DFT results

Sc<sub>6</sub>Mg<sub>5</sub>Bi (Cmmm) was studied in r²SCAN, where its mean atoms-in-molecules (AIM) charge on Sc equals 0.94 e, its mean atoms-in-molecules (AIM) charge on Mg equals -0.67 e and its mean atoms-in-molecules (AIM) charge on Bi equals -2.24 e.
Within r²SCAN, La10Si8O3 (P6/mmm) (remark: metallic, and in good metals electrons carry most of the heat) is found to have a Pugh's ductility index (B/G) of 1.67, a longitudinal sound velocity of 5.18 km s⁻¹, a transverse wave speed c<sub>T</sub> of 2.99 km s⁻¹, a v<sub>m</sub> of 3.32 km s⁻¹, a characteristic Debye temperature Θ of 346 K and a κ<sub>L</sub>,min of 0.76 W m-1 K-1.
Within r2SCAN+rVV10, Rb<sub>2</sub>PaCl<sub>4</sub>F<sub>2</sub> (C2/m) is found to have an effective electron mass in the b direction of 3.3 mₑ.
Within r²SCAN, Ca<sub>3</sub>Ni<sub>2</sub>Zn<sub>2</sub>P<sub>4</sub> (P-3m1) is found to have a site-projected magnetic moment of Ni of 0.21 Bohr magnetons.
NaPbCrCl6 (P-31c) was studied in r2SCAN+U+rVV10, where its calculated smallest direct gap equals 2.28 eV and its calculated band gap with SOC equals 2.25 eV.
Mg<sub>3</sub>AuGa (C2/m) was studied in r²SCAN, where its occupation n_5d per Au atom equals 9.8, its band center ε_5d − E<sub>F</sub> of occupied Au states equals -5.24 eV, its occupation n_4s per Ga atom equals 1.5, its band center ε_4s − E<sub>F</sub> of occupied Ga states equals -6.50 eV, its occupation n_4p per Ga atom equals 3.4 and its band center ε_4p − E<sub>F</sub> of occupied Ga states equals -2.82 eV.
Ca<sub>2</sub>Rh<sub>2</sub>Sb (C2/c) was studied in r²SCAN, where its mean atoms-in-molecules (AIM) charge on Ca equals 1.36 e, its mean atoms-in-molecules (AIM) charge on Rh equals -1.17 e and its mean atoms-in-molecules (AIM) charge on Sb equals -0.38 e.
LiAc<sub>3</sub>Ti<sub>2</sub>O<sub>9</sub> (P-3m1) was studied in r²SCAN, where its Ti quadrupolar coupling constant C<sub>Q</sub> (absolute value) equals 2.66 MHz and its highest Ti NQR frequency equals 0.570 MHz.
Within r²SCAN, Y<sub>3</sub>Mg<sub>3</sub>PdAg<sub>2</sub> (P-62m) is found to have a real part ε<sub>1</sub> of the complex permittivity for 633 nm light of -11 and an imaginary part of the dielectric function at 633 nm of 15.
CsSrNp<sub>2</sub>O<sub>7</sub> (P4/mmm) was studied in r²SCAN, where its energy above the convex hull equals 96 meV atom⁻¹, its crystal binding energy relative to isolated atoms equals 5.88 eV per atom, its theoretical density equals 6.72 g/cm3 and its DFT+SOC formation energy equals -3.098 eV per atom.
Within r2SCAN+rVV10, Ba<sub>2</sub>ScUS<sub>6</sub> (P2<sub>1</sub>/c) is found to have a CBM effective mass of 4.00 mₑ.
Within r²SCAN, Hf<sub>2</sub>NiB<sub>2</sub> (Cmmm) is found to have a Ni quadrupolar coupling constant C<sub>Q</sub> (absolute value) of 10.5 MHz, a highest Ni NQR frequency of 5.28 MHz, a V<sub>zz</sub>(B) of 0.33 ×10²¹ V/m², a (V<sub>xx</sub> − V<sub>yy</sub>)/V<sub>zz</sub> at the B site of 0.59, a B quadrupolar coupling constant C<sub>Q</sub> (absolute value) of 0.320 MHz and a highest B NQR frequency of 0.169 MHz.
Na<sub>2</sub>PmPuTe<sub>4</sub> (P2/m) was studied in r2SCAN+rVV10, where its cell volume per atom equals 32 Å3/atom.
Within r2SCAN+rVV10 shifted to the HSE06 gap, SrPdCl<sub>6</sub> (R-3m) is found to have a refractive index for 589 nm light polarised normal to the c axis of 3.08 and a n (E ∥ c, λ = 589 nm) of 3.55.
Cs<sub>2</sub>Li<sub>2</sub>PuS<sub>4</sub> (C2/m) was studied in r2SCAN+rVV10, where its ΔE<sub>f</sub> equals -1.7 eV per atom.
Nb<sub>12</sub>GaSn<sub>3</sub> (Pmmm) was studied in r²SCAN, where its density of states at the Fermi level equals 1.47 per eV per atom.
LaGd(PO<sub>4</sub>)<sub>2</sub> (I-4m2) was studied in r²SCAN, where its cell volume per atom equals 13 Å3/atom.
Within r²SCAN, CaGdNi<sub>2</sub>Al<sub>4</sub> (Amm2) is found to have an average QTAIM atomic volume of Ca of 13.8 Å³, an average QTAIM atomic volume of Gd of 19.1 Å³, an average QTAIM atomic volume of Ni of 27.3 Å³ and an average QTAIM atomic volume of Al of 14.6 Å³.
C<sub>12</sub>H<sub>22</sub>BN (P2<sub>1</sub>) was studied in r2SCAN+rVV10, where its N quadrupolar coupling constant C<sub>Q</sub> (absolute value) equals 2.46 MHz and its highest N NQR frequency equals 1.88 MHz.
copper(I) sulfate (C2/c) was studied in r²SCAN, where its ΔE<sub>f</sub> equals -0.9 eV per atom. Experimentally, Cu2SO4 (Fddd) has a formation enthalpy of -179.6 kcal/mol, or -1.113 eV/atom (298 K).
Zr4C2As (Cmcm) was studied in r²SCAN, where its band center ε_4p − E<sub>F</sub> of occupied As states equals -3.98 eV.
Within HSE06, Sn<sub>3</sub>GeS<sub>4</sub> (Pm) is found to have a calculated smallest direct gap of 1.64 eV, a calculated band gap with SOC of 1.09 eV and a calculated direct gap E<sub>g</sub>,dir with spin-orbit coupling included of 1.62 eV. Experimentally, Ge0.25Sn0.75S (Pnma) has a smallest direct gap of 1.31 eV (nanostructure, diffuse reflectance) and a band gap of 1.27 eV (nanostructure, diffuse reflectance).
Within r2SCAN+U, K2TlNi3F12 (R-3m) is found to have a closest Ni–F contact distance of 1.90 Å, a closest Tl–F contact distance of 2.19 Å and a closest K–F contact distance of 2.89 Å.
Within r²SCAN, Zr5Pd (P4/mmm) is found to have a plasma frequency of 4.06 eV, an rms Fermi velocity ⟨v_F²⟩^(1/2) of 3.60 ×10⁵ m/s, a ρ<sub>0λ</sub> product of 11.5 ×10⁻¹⁶ Ω m², a minimum plasma frequency of 2.83 eV, a maximum Drude plasma frequency of 4.55 eV and a ρλ product along the best axis of 9.31 ×10⁻¹⁶ Ω m².
Within r²SCAN, ScZr<sub>4</sub> (Imma) is found to have a cell volume per atom of 23 Å3/atom.
Within r²SCAN, BiCuF5 (C2/c) is found to have a pressure derivative of the band gap of -46.0 meV/GPa, a calculated change in band gap per unit volumetric strain of 3.19 eV, a calculated rate of change of the minimum vertical gap with the natural logarithm of volume of 3.15 eV, a logarithmic derivative of the magnetic moment with respect to volume of 0.10 and a bulk modulus (K) of 69.4 GPa.
Within r2SCAN+rVV10, Na3La2PrTe6 (C2/m) is found to have a closest Pr–Te contact distance of 3.20 Å, a closest La–Te contact distance of 3.22 Å and a closest Na–Te contact distance of 3.25 Å.
MgMnSe<sub>2</sub> (P-4m2) was studied in r2SCAN+rVV10, where its ab-plane hole mass equals 3.5 mₑ and its effective hole mass along the crystallographic c axis equals 3.4 mₑ.
Within r2SCAN+U, Na<sub>2</sub>UO<sub>3</sub> (C2/m) is found to have a calculated smallest direct gap of 1.40 eV and a calculated band gap with SOC of 1.31 eV.
Within r2SCAN+rVV10, PtLa$_4$PSe$_2$ (P2/m) is found to have a bulk modulus of 71 GPa.
Within r2SCAN+rVV10, C<sub>5</sub>H<sub>4</sub>IN<sub>2</sub>O<sub>2</sub>Rh (P2<sub>1</sub>/c) is found to have an energy above the convex hull of 244 meV atom⁻¹, a crystal binding energy relative to isolated atoms of 4.95 eV per atom, a theoretical density of 2.73 g/cm3 and a DFT+SOC formation energy of -0.249 eV per atom.
CsKTlBi (F-43m) was studied in r2SCAN+rVV10, where its energy above the convex hull equals 48 meV atom⁻¹, its crystal binding energy relative to isolated atoms equals 2.03 eV per atom, its theoretical density equals 6.39 g/cm3 and its DFT+SOC formation energy equals -0.389 eV per atom.